Computed values

formula & space group & system & method & remark & result & measured \\
\hline
europium monoxide & R3m, no. 160 & - & DFT (PBEsol) & not the ground state & maximum atom-resolved spin moment 6.489 μB & EuO (rock salt, Fm-3m): ordered moment = 6.9 μB (for Eu) \\
CoCuLi$_{4}$O$_{4}$ & P2/m, no. 10 & (001)-plane biaxial strain: +1%, cell clamped out of plane & RPBE & - & maximum atom-resolved spin moment 1.077 μB & - \\
terbium phosphide & I4/mmm, no. 139 & - & r2SCAN meta-GGA & - & maximum atom-resolved spin moment 5.828 μB & TbP (Fm-3m): ordered moment = 6.68 μB (single crystal, for Tb, 1.5 K, single-crystal neutron diffraction in zero field) \\
Mn$_{2}$O$_{7}$Zr$_{2}$ & Ima2, no. 46 & - & r2SCAN meta-GGA & - & maximum atom-resolved spin moment 4.560 μB & - \\
LiCoPO4 & Pnma & +3% uniaxial strain along [010], other dimensions held & DFT (PBE) & - & maximum atom-resolved spin moment 2.486 μB; E$_{strained}$ − E$_{unstrained}$ 3.511 meV per atom; uniaxial tensile stress (negative in compression) 3.710 GPa & unstrained LiCoPO4 (olivine, Pnma): ordered moment = 3.35 μB (for Co) \\
Nb$_{3}$O$_{8}$V & Cmmm, no. 65 & - & HSE06 hybrid DFT & not the ground state & maximum atom-resolved spin moment 1.882 μB & - \\
NaFeO2 & C2/m & - & HSE06 hybrid DFT & - & maximum atom-resolved spin moment 4.190 μB & NaFeO2 (β, Pna21): ordered moment = 4.2 μB (for Fe, 290 K) \\
BaF$_{10}$MnSr$_{2}$ & Cmcm, no. 63 & - & PBE+U & - & maximum atom-resolved spin moment 3.260 μB & - \\
AlO$_{3}$V & R3c, no. 161 & AFM, alternating (0001) planes & DFT-LDA & - & maximum atom-resolved spin moment 1.609 μB; total energy referenced to the ferromagnetically initialised calculation 131.1 meV per V atom & - \\
yttrium orthovanadate & I4$_{1}$/amd, no. 141 & - & PBE+U & - & maximum atom-resolved spin moment 0.000 μB & - \\
Mn$_{3}$O$_{7}$Zn & R$\bar{3}$, no. 148 & (0001)-plane biaxial strain: +2%, cell clamped out of plane & DFT (PBEsol) & - & maximum atom-resolved spin moment 2.458 μB; E$_{strained}$ − E$_{unstrained}$ 9.490 meV per atom; mean in-plane stress σ$_{∥}$ (positive = tensile) 7.454 GPa & - \\
RbCoAlF$_{6}$ & Imma, #74 & - & PBE+U & - & maximum atom-resolved spin moment 2.800 μB & - \\
O$_{15}$Sr$_{5}$V$_{4}$ & P$\bar{3}$m1, no. 164 & - & PBE+U & - & maximum atom-resolved spin moment 0.000 μB & - \\
Au$_{2}$FeO$_{4}$Sc & P$\bar{3}$m1, no. 164 & - & r2SCAN meta-GGA & not the ground state & maximum atom-resolved spin moment 4.110 μB & - \\
Na4Eu2SnP4 & Cc & - & PBE+U & - & maximum atom-resolved spin moment 6.740 μB & - \\
Li4AgFeO4 & Aea2 & - & PBE+U & - & maximum atom-resolved spin moment 4.190 μB & - \\